| crystal | space group | system | functional | remark | result | observed |
|---|---|---|---|---|---|---|
| HfTiAl | P63/mmc | - | MACE-MPA-0 (machine-learned potential) | - | elastic tensor component C44 63.90 GPa; Poisson's ratio (Hill) 0.293; longitudinal wave velocity of the polycrystalline aggregate 5.324 km/s; aggregate shear-wave velocity V_S 2.882 km/s; Θ_D (elastic) 364.4 K | - |
| Sc3InAlN5 | R3m | 6 GPa | DFT (LDA) | - | computed band gap E_g 0.76 eV | - |
| Al3B3N4Sb2 | P3m1 | - | LAK | doubtful: it includes the strain energy of another functional's geometry | enthalpy of formation -0.21 eV/atom | - |
| Fe4CoGa5 | P4/mmm | biaxially strained by +1% in the (001) plane | DFT-PBEsol | - | mean density of states in a window of roughly ±0.2 eV centred on E_F 0.970 states/eV per atom; spin polarisation near the Fermi level -67.29 %; maximum local spin moment 0.776 μB; elastic strain energy 1.571 meV/atom; mean in-plane normal stress in the tension-positive convention 2.374 GPa | - |
| Lu4Sn3GeO14 | R-3m | - | DFT (r2SCAN) | - | enthalpy of formation -2.84 eV/atom | - |
| Au2InBi2 | P63/mmc | 8 GPa | DFT-PBEsol | - | volume per atom 23.6 Å³/atom | - |
| MgCuSn2Sb4 | I-4 | - | DFT (r2SCAN) | - | mean density of states in a window of roughly ±0.4 eV centred on E_F 0.335 states/eV per atom | - |
| RbPbBi | P63mc | cell parameters taken from RbSnBi | hybrid DFT (HSE06) | - | computed smallest valence-to-conduction band gap at the same k-point 0.447 eV | - |
| MgZr3C | Pm-3m | - | DFT-PBEsol | without LO-TO splitting | ω_max(Γ) 580 cm-1 | - |
| MgCd2Sc6Ga3 | C2/m | - | MACE-MPA-0 (machine-learned potential) | - | minimum optical phonon frequency ω_min at the Γ point (imaginary modes negative) 40.47 cm-1 | - |
| β-Mn2V2O7 | - | biaxially strained by -0.8% in the (001) plane | DFT-PBEsol | doubtful: it relaxed to a cell whose proportions differ from the given one's by over 8% | computed band gap E_g 0.00 eV | unstrained Mn2V2O7 (beta, monoclinic thortveitite-like, C2/m): band gap 1.75 eV (powder, UV-vis diffuse reflectance) |
| Ti5Ni3 | Im-3m | - | hybrid DFT (HSE06) | - | minimum optical phonon frequency ω_min at the Γ point (imaginary modes negative) -105.8 cm-1 | - |
| CaAgGa3 | I-4m2 | - | DFT (LDA) | - | volume per atom 18.8 Å³/atom | - |
| TiPdPb | F-43m | - | LDA (VWN) | - | directional harmonic mean hole mass ⟨1/m_h*⟩⁻¹ 0.853 mₑ | - |
| Fe3Pd4 | C2/m | - | hybrid DFT (HSE06) | - | volume per atom 14.5 Å³/atom | - |
| Ti4Zr4CN | C2/m | - | PET-OMat-S (machine-learned potential) | - | enthalpy of formation -0.56 eV/atom | - |